| formula | space group | system | method | remark | result | lab value |
|---|---|---|---|---|---|---|
| Fe3Al2Si3 | P-1 | C substituting for Si (7-fold site), 8.33% C | HSE12 | - | calculated widest band gap in the vicinity of the Fermi level 1.373 eV; calculated energy separation between the highest filled and lowest empty states 1.373 eV | undoped Fe3Al2Si3 (P-1): band gap 0.18 eV (polycrystal, Arrhenius plot of resistivity) |
| MgSc3In2 | - | (10-10) slab, approximately 9 Å thick, {211} in cubic notation, with lead replacing the outermost indium | HSEsol | - | work function Φ 3.59 eV | - |
| Sc3Au2CuZn3(10-10) surface | P-62m, hexagonal | thickness t = 6.1 Å | r2SCAN meta-GGA | - | specific surface energy 1.57 J m⁻² | - |
| SrPd5Bi2(001) surface | Immm, orthorhombic | thickness t = 5.7 Å | MACE-MPA-0 (machine-learned potential) | - | specific surface energy 0.80 J m⁻² | - |
| YScNb2Ge2 | P4mm, tetragonal | - | vdW-DF-cx | - | mean density of states in a window of roughly ±0.4 eV centred on E_F 0.805 states/eV per atom | - |
| Pt5Ni4Cu | P4/mmm | - | r²SCAN-L | - | mean density of states in a window of roughly ±0.4 eV centred on E_F 1.174 states/eV per atom; spin polarization near E_F -39.00 %; largest on-site spin moment 0.798 μ_B | - |
| VSe2 | P-6m2 | sheet, 1 layer | rVV10 | - | largest on-site spin moment 0.989 μ_B | - |
| Rh6CoPt2(100) surface | C2/m, monoclinic | thickness t = 21.6 Å | MACE-MPA-0 (machine-learned potential) | - | specific surface energy 2.48 J m⁻² | - |
| Ti8Ta(110) surface | I4/mmm, tetragonal | thickness t = 12.2 Å | HSEsol | doubtful: it includes the strain energy of another functional's geometry | specific surface energy 1.94 J m⁻² | - |
| TiNbSb(100) surface | I4mm, tetragonal | thickness t = 5.3 Å | vdW-DF3-opt2 | - | work function Φ 3.95 eV | - |
| Mg3MoN4(001) surface | C2/m, monoclinic | thickness t = 12.1 Å | HSE06 hybrid DFT | - | calculated smallest direct gap 3.229 eV | - |
| Pb5SSe4 | I4/m | Ge substituting for Pb (next to 2 S and 4 Se), 1 in 15 | HSE06 hybrid DFT | doubtful: it includes the strain energy of another functional's geometry | ΔE_sub 1.06 eV | - |
| LiO2Cl | P4_2/ncm, tetragonal | ultrathin sheet, N = 3 layers | rev-vdW-DF2 | - | ionization potential (IP) 4.99 eV | - |
| Hf4Zr2CN5(010) surface | C2/m, monoclinic | thickness t = 14.5 Å | r2SCAN meta-GGA | - | specific surface energy 2.96 J m⁻² | - |
| As4Se3SBr4 | Cm, monoclinic | - | DD-r²SCANH | - | calculated electronic band gap 2.00 eV | - |
| PtPd3Se8 | C2/m, monoclinic | ultrathin sheet, N = 2 layers | r²SCAN+D3(BJ) | - | work function Φ 5.09 eV | - |